Computed values

crystal	symmetry	system	experiment	functional	remark	result
Fe2GdSi2	I4/mmm	on the lattice of LaFe2Si2	-	r2SCAN meta-GGA	-	net magnetization 2.40 μB/atom
Cu3AsS4	P-43m	+1% biaxial strain in the (111) plane	unstrained Cu3AsS4 (Pmn21): smallest direct gap = 1.44 eV (optical and photocurrent spectra)	HSE06 hybrid DFT	doubtful	computed minimum direct energy gap 0.831 eV
BeMgGe2P4	I-4	-3.6% biaxial strain in the (001) plane, other dimensions held	-	r2SCAN meta-GGA	-	lowest zone-center optical phonon frequency (negative if imaginary) 110.8 cm-1; mean clamped-ion dielectric constant 9.185; polarization-averaged long-wavelength refractive index 3.031
B4P2AsSb	Pmm2	at 20 GPa	-	PET-OMAD-S (machine-learned potential)	-	average volume per atom 12.0 A^3/atom
AuAs	Cmcm	-	-	HSE06 hybrid DFT	-	average volume per atom 21.7 A^3/atom
CsYW2O8	P-3m1	-	-	GGA-PBEsol	without LO-TO splitting	top zone-centre optical mode 987 cm-1
L1₂-ordered AgPt3	-	+2.4% biaxial strain in the (001) plane	unstrained AgPt3 (Pm-3m): volume = 14.83 Å³/atom (diffraction)	r2SCAN meta-GGA	-	average volume per atom 15.8 A^3/atom
Zn5Se2Te3	R3m	-	-	r2SCAN meta-GGA	-	a-axis lattice constant 4.203 Å; lattice parameter c 51.37 Å; mass per unit volume 5.500 g/cm3; ⟨d_NN⟩ 2.539 Å